Task: estimate the DFT (PBEsol) result for anatase HfO<sub>2</sub> (biaxial ε<sub>∥</sub> = +1%, (001) plane) (remark: without LO-TO splitting).
Answer: ω<sub>max</sub>(Γ) 631 cm⁻¹
When unstrained HfO2 (P21/c) is measured, the highest zone-centre phonon is 773 cm⁻¹ (Raman scattering).

Q: What does MACE-MPA-0 (machine-learned potential) give for CuCeCaO<sub>4</sub> [Aem2] (biaxial ε<sub>∥</sub> = -1%, (001) plane)?
A: The volume is 13 Å^3/atom.

Q: What does LAK give for NiLiO<sub>2</sub> [P4/mmm] (at the lattice parameters of LiTiO<sub>2</sub>) (remark: doubtful)?
A: The magnetic moment is 0.4 μB/atom.

Q: What does DFT (r2SCAN) give for Ti<sub>2</sub>YKO<sub>6</sub> [Amm2] (at the lattice parameters of KYHf<sub>2</sub>O<sub>6</sub>)?
A: The hole effective mass m<sub>h</sub>* harmonically averaged over directions is 1.578 mₑ.

Task: estimate the r2SCANh result for TiHf<sub>2</sub>Pb<sub>3</sub>O<sub>9</sub> [P4/mmm] (pressurized to 4 GPa).
Answer: calculated E<sub>g</sub> 2.8 eV

Q: What does hybrid DFT (HSE06) give for GaInPAs [P3m1]?
A: The calculated minimum direct band gap is 0.420 eV.

Task: estimate the DFT (PBE) result for antifluorite K2PtCl6 [Fm-3m].
Answer: min. optical phonon freq. at Γ (imag. as negative) -26.86 cm⁻¹ and direction-averaged optical dielectric constant 3.152

Task: estimate the DFT (PBE) result for TiHf<sub>4</sub>C<sub>5</sub> [R-3m].
Answer: E<sub>f</sub> -1.0 eV/atom